First-principles data

Within MACE-MPA-0 (machine-learned potential), ordered In0.75Ga0.25N (space group P3m1) is found to have a mean atomic volume of 15.1 Å3/atom.

Within PET-OMat-S (machine-learned potential), CePd2Si2 (space group I4/mmm) (-0.8% biaxial strain in the (001) plane) is found to have a mean atomic volume of 17.5 Å3/atom.

Within PET-OMAD-S (machine-learned potential), germanium nitride (Ge3N4) (space group P31c) ((0001) in-plane biaxial strain of -2.4%) is found to have a mean atomic volume of 12.1 Å3/atom.

Within PET-OMat-S (machine-learned potential), HgY (space group Pm-3m) is found to have a mean atomic volume of 25.8 Å3/atom. In the lab, it shows a volume of 24.96 Å³/atom (diffraction).

gallium(II) sulfide (GaS) (space group R-3m) was studied in PBE+D3(BJ), where its mean atomic volume equals 21.8 Å3/atom. When GaS (P63/mmc) is measured, the volume is 21.57 Å³/atom (diffraction).

Within PBE, CoGe2Ti (space group Pmn2_1) is found to have a mean atomic volume of 14.7 Å3/atom.

NbO8V2W (space group Cmm2) (in the ferromagnetic phase) was studied in PBEsol, where its mean atomic volume equals 10.6 Å3/atom.

Co4Pd (space group Immm) was studied in EAM (force field), where its mean atomic volume equals 12.0 Å3/atom.

Within PET-OMat-S+D3(BJ) (machine-learned potential), AlB2N2P (space group P-6m2) (at 1 GPa) is found to have a mean atomic volume of 12.6 Å3/atom.

Within MACE-MPA-0 (machine-learned potential), fcc rhodium is found to have a mean atomic volume of 14.1 Å3/atom. Measurements on Rh (Fm-3m) find a volume of 13.75 Å³/atom (diffraction).

Pb2ZrTiO6 (space group Amm2) was studied in PBEsol, where its mean atomic volume equals 13.5 Å3/atom.

Within GFN1-xTB (tight binding), ordered W0.5Mo0.5S1.5Se0.5 (space group P3m1) ((0001) in-plane biaxial strain of +1%) is found to have a mean atomic volume of 18.0 Å3/atom.